ZnBi2O6 in Pmn21, +1.2% uniaxial strain along [010] by GGA-PBE → lattice constant a 7.980 Å, lattice constant b 5.918 Å, lattice constant c 5.386 Å, density 7.564 g/cm³, mean distance to the nearest neighbour 2.104 Å, shortest distance from Bi to its first shell of neighbours 2.114 Å
SnSi3C2Ge2 in Cm, No. 8 by LAK (remark: doubtful: it includes the strain energy of another functional's geometry) → formation energy 0.36 eV/atom
Rb2PdTe2 in Immm, No. 71 by PET-OMat-S (machine-learned potential) (remark: without LO-TO splitting) → highest zone-center phonon 188 cm-1
TiZr2O6 in Immm, No. 71, at p = 1.5 GPa by MACE-MPA-0 (machine-learned potential) → lowest optical phonon at the zone centre (negative if imaginary) -135.3 cm⁻¹
zinc-blende Si0.5Ge0.5, [110]–[001] shear strain: +2.25% by PET-OMat-S (machine-learned potential) → lowest optical phonon at the zone centre (negative if imaginary) 395.8 cm⁻¹
Pb4Sb2S5Te2 in R-3m, -1.6% uniaxial strain along [1-100] by r2SCAN+rVV10 → electron effective mass 0.13 m_e
beta-MoSi2 in P6_222, No. 180, biaxially strained by +2% in the (0001) plane by r²SCAN → volume 13.7 Å³/atom [experiment: unstrained MoSi2 (I4/mmm): volume = 13.42 Å³/atom (diffraction)]
SnGeSeTe, sheet, +1.6% in-plane uniaxial strain perpendicular to the shortest lattice vector by rSCAN → computed smallest direct gap 0.913 eV
ordered Hf0.25Ti0.75O2 in C222, No. 21 by HSE → computed band gap 3.76 eV
ordered Ge0.5Si1.5C3 in R3m, No. 160, at p = 1.5 GPa by WC (remark: doubtful) → density of states within about 0.2 eV of the Fermi level 0.175 states/eV per atom
InGa3AlP5 in Cm, No. 8, constrained to the InGa3AlAs5 lattice by GGA-PBE → electron effective mass 0.04 m_e
Ti3PtS8 in R-3m, No. 166 by GGA-PBE → formation energy -0.98 eV/atom
CdCo2O3 in I-4m2, No. 119 by PET-OMat-S (machine-learned potential) (remark: not the ground state) → lowest optical phonon at the zone centre (negative if imaginary) 79.04 cm⁻¹
PbZrO3 in Pbam by HSE06@PBE → computed band gap 3.84 eV
W2TeO9 in Cmmm, No. 65 by GGA-PBE → computed band gap 0.61 eV
Sc2FeO3S in P-6m2, No. 187, alternating spin-up and spin-down (0001) planes by GGA-PBEsol → volume 14.3 Å³/atom
ZrGeSi4N8 in Pm, No. 6, uniaxial strain ε = +2% along [001] by GGA-PBE → longest distance from Ge to its first shell of neighbours 1.918 Å, mean transverse strain -0.602 %
InGa3SeS3 in P3m1, No. 156 by PBE+D3(BJ) (remark: without LO-TO splitting) → highest zone-center phonon 337 cm-1
SrAl2Si2 in P-3m1, No. 164 by GGA-PBEsol → density 2.964 g/cm³, mean distance to the nearest neighbour 2.644 Å, lattice constant a 4.178 Å, lattice constant c 7.331 Å, mean distance from the Sr site to its 6 nearest neighbours 3.138 Å [experiment: a = 4.183, c = 7.41 Å (single crystal, 90 K, single-crystal diffraction)]
layered perovskite KLaTiO4, biaxially strained by -0.8% in the (001) plane by GGA-PBEsol → volume 13.9 Å³/atom [experiment: unstrained KLaTiO4 (P4/nmm): volume = 14.20 Å³/atom (298 K, diffraction)]
Mn2PI in R-3m, No. 166 by SevenNet-0 (machine-learned potential) (remark: not the ground state; doubtful: it relaxed to a cell whose proportions differ from the given one's by over 8%) → bulk modulus 44 GPa
AlN in Fm-3m, No. 225, biaxially strained by -2% in the (111) plane by GGA-PBEsol (remark: without LO-TO splitting) → highest zone-center phonon 512 cm-1 [experiment: AlN (F-43m): highest zone-centre phonon = 646 cm⁻¹ (film, infrared spectroscopic ellipsometry)]
Sc4AlN5 in I4/mmm, at 10 GPa by r²SCAN → computed smallest direct gap 0.379 eV
ordered Mg0.4Zn0.6O in Imm2, No. 44, uniaxial strain ε = +2% along [100] by PBE+D3(BJ) (remark: doubtful) → hole mass (harmonic mean over directions) 1.401 m_e
MgCdSn2O6 in Cm, No. 8, uniaxial strain ε = -1% along [100] by GGA-PBE → energy relative to the unstrained cell 0.328 meV/atom, uniaxial stress, positive in tension -0.643 GPa
ordered In0.5Ga0.5Se, sheet, -1.6% in-plane uniaxial strain perpendicular to the shortest lattice vector by LDA → computed smallest direct gap 1.399 eV
ScBa2Cu3O7 in Pmmm, No. 47 by GGA-PBEsol → formation energy -1.81 eV/atom
CuInSe2 in P-4m2, No. 115, biaxially strained by -2% in the (001) plane by PET-OMat-S (machine-learned potential) → volume 25.0 Å³/atom [experiment: unstrained CuInSe2 (I-42d): volume = 24.24 Å³/atom (diffraction)]
ordered AlSb0.5As0.5 in P-4m2, No. 115, at p = 4 GPa by GGA-PBE → volume 25.2 Å³/atom
BiAlO3 in R3m, No. 160 by GGA-PBEsol → hole mass (harmonic mean over directions) 1.388 m_e
Hf2WSiO8 in I-4m2, No. 119 by GGA-PBEsol → volume 11.7 Å³/atom
Na6NiO4 in Cmc2_1, No. 36 by PBE+U → lattice constant a 7.621 Å, lattice constant b 13.25 Å, lattice constant c 5.925 Å